rhombohedral tristrontium aluminate in No. 161 | DFT (r2SCAN) | net spin moment: 0.0 μ_B/atom
orthorhombic Al$_{2}$In$_{3}$Sr$_{3}$ in No. 63 | DFT (r2SCAN) | net spin moment: 0.0 μ_B/atom
hexagonal InN$_{3}$Y$_{4}$(21$\bar{3}$0) in No. 194 | r2SCAN+rVV10 | work function: 2.6 eV
cinnabar (HgS) in P3221, interstitial K | r2SCAN+rVV10, against HSE06's band edges | donor depth below E$_{c}$: 0.31 eV | acceptor ionization energy: 1.92 eV
cubic Cd$_{7}$Te$_{8}$Zn in No. 216, Li$_\text{Cd}$ defect | a hydrogen-like model (on r2SCAN+rVV10's band mass) (remark: a hydrogen-like estimate) | acceptor ionization energy: 0.08 eV | depth of the deepest CTL from the closest band edge: 0.08 eV
rhombohedral C$_{3}$Hf$_{5}$Sn$_{2}$ in No. 166 | DFT (r2SCAN) | elongation of the crystal's equilibrium form: 1.11 | flatness of the minimum-surface-energy crystal shape: 1 | largest {hkl} Wulff area fraction: 38 % | Wulff-averaged surface energy: 1.90 J m⁻² | formation energy E$_{f}$ of 5 nm NPs: -0.650 eV/atom | Wulff crystal sphericity: 0.92
rhombohedral AlCdSbTe in No. 160 | HSE06 with spin-orbit coupling | computed band gap: 1.5 eV
tetragonal CaCu$_{2}$Se$_{4}$Sn in No. 121 | DFT (r2SCAN) | computed band gap: 0.6 eV
monoclinic NaSbSnTe$_{3}$ in No. 12, neutral V$_\text{Te}$ defect, Te-rich | r2SCAN+rVV10 | ΔE$_{f}$: 1.8 eV
hexagonal AlRuSc in No. 187 | DFT (r2SCAN) | ΔH$_{f}$: -0.5 eV/atom
La2ZrO5 in Pnma, (001) surface | r2SCAN+rVV10 | surface energy per unit area: 1.1 J m⁻²
orthorhombic CoCuGe$_{2}$Mn in No. 51 | DFT (r2SCAN) | lowest antisite pair formation energy: 0.37 eV
Ti5NbO12 in C2/m | DFT (r2SCAN) | atomic volume: 11 Å3/atom
Ruddlesden-Popper Ba$_{3}$S$_{7}$Zr$_{2}$ in No. 139 | DFT (r2SCAN) | shear modulus μ: 34 GPa | E-modulus: 86 GPa; vs lab value: Ba3S7Zr2 (P42/mnm): Young's modulus 69 GPa (nanoindentation of a single crystal)
HgGa2Se2 in R-3m | rev-vdW-DF2 | atomic volume: 27 Å3/atom
perovskite bismuth indate in No. 33 | DD-RSH-CAM with spin-orbit coupling | computed difference between the lowest direct and fundamental band gaps (E$_{dir}$ − E$_{g}$) in DD-RSH-CAM: 0.09 eV